Computed values

GGA-PBEsol predicts that fcc lanthanum (No. 225) has an area-weighted mean surface energy from the Wulff construction of 0.82 J/m^2, a percentage area of the main crystallographic form in the equilibrium habit of 39 %, a Wulff shape flatness of 1, an elongation of the Wulff shape of 1, an ECS sphericity of 0.95 and a 5 nm particle formation energy of 0.218 eV per atom.
DD-RSH-CAM with spin-orbit coupling gives Ge2Si17 (No. 146) a calculated excess of the smallest direct bandgap over the fundamental bandgap at the DD-RSH-CAM level of 0.32 eV.
r2SCAN+rVV10 gives Mo2SiS6 (No. 39) a calculated band gap of 1.59 eV.
HSE06 hybrid DFT predicts that NaAlTe2 (No. 122) has a calculated band gap of 3.09 eV.
r2SCAN meta-GGA predicts that the (110) surface of Ru2ZnSn (Fm-3m) (remark: on (110), next to Ru) has an activation barrier E_a for dissociative adsorption of H2O(g) calculated with the r2SCAN functional of 0.22 eV, a kinetic barrier to dissociation of surface-bound H2O with the r2SCAN meta-GGA of 0.68 eV, an energy of the H2O dissociation transition state with the r2SCAN functional of 0.22 eV and an E_ads(dissociated H2O, adjacent fragments, r2SCAN) of -0.38 eV.
r2SCAN meta-GGA gives the (101) surface of Ti4WC4N (Cmcm) a surface energy of 3.17 J/m^2.
r2SCAN meta-GGA gives the (0001) face of LiSbTeO6 (No. 163) an ionization energy of 8.06 eV.
r2SCAN meta-GGA gives Ac2NiSi (No. 38) a cell volume per atom of 27.0 A^3/atom.
r2SCAN meta-GGA predicts that orthorhombic perovskite bismuth indate (No. 33) has a minimum directional electron effective mass of 0.81 m_e, an electron effective mass in the heaviest direction of 2.21 m_e, a splitting between the lowest and next conduction bands at the conduction band minimum of 0.14 eV, a smallest splitting between the lowest and next conduction bands near the conduction band minimum of 0.00 eV, a splitting between the spin-up and spin-down conduction band minima of 0.00 eV and an effective hole mass m_h* along the direction of smallest mass of 2.28 m_e.
HSE06 hybrid DFT predicts that Sr2HfTiO6 (No. 7) has a ΔE_f of -3.35 eV per atom.
r2SCAN meta-GGA predicts that the (321) face of Ni3Ga3Ge4 (No. 229) (ISPIN = 1) has a surface energy of 0.84 J/m^2.
r2SCAN+rVV10 gives Cu2ReCl6 (No. 34) a shear modulus G of 11 GPa and a Young modulus of 30 GPa.
r2SCAN meta-GGA gives the (112) face of TlGdW2O8 (No. 82) a surface energy of 0.27 J/m^2.
r2SCAN+rVV10 predicts that the (01-1) face of HgVO3 (No. 2) has a surface energy of 0.30 J/m^2.
r2SCAN meta-GGA predicts that Ta6RhGa (Pm-3) has a shear modulus G of 100 GPa and a Young modulus of 259 GPa.
GGA-PBEsol gives the (111) surface of LaZn2Ga4 (P-4m2) a vacuum work function of 3.99 eV.
r2SCAN meta-GGA predicts that NiIr3Si4 (No. 11) has a calculated density of 11.28 g/cc, an energy above the convex hull of competing phases of 12 meV atom⁻¹, an atomisation energy per atom of 6.27 eV per atom and a density of states at the Fermi level of 0.28 per eV per atom.
r2SCAN meta-GGA gives Pd2P (Pa-3) a compression modulus of 148 GPa.
r2SCAN meta-GGA predicts that the (310) surface of Ti4NbOs (C2/m) has a vacuum work function of 4.23 eV.
r2SCAN meta-GGA predicts that Ba3PtZrSe3S3 (No. 9) has a compression modulus of 40 GPa.
HSE06 hybrid DFT predicts that cubic magnesium hexafluorozirconate has a calculated minimum vertical gap between the valence and conduction bands of 9.15 eV.
Measurements on CuGaO2 (R-3m) find a density of 6.034 g/cm³ (X-ray). Measurements on CuGaO2 (Pna21) find a band gap of 1.47 eV (powder, diffuse reflectance absorption edge). HSE06+D3 predicts that copper gallium oxide (CuGaO2) (No. 33) (ISPIN = 1) has a calculated minimum vertical gap between the valence and conduction bands of 1.01 eV and a calculated density of 5.93 g/cc.
r2SCAN meta-GGA predicts that Sr29La2O32 (No. 65) has a cell volume per atom of 17.5 A^3/atom.
HSE06 hybrid DFT predicts that HfV4O12 (No. 4) (elements: metals) has a minimum swap energy ΔE_swap over pairs of unlike atoms of 0.77 eV.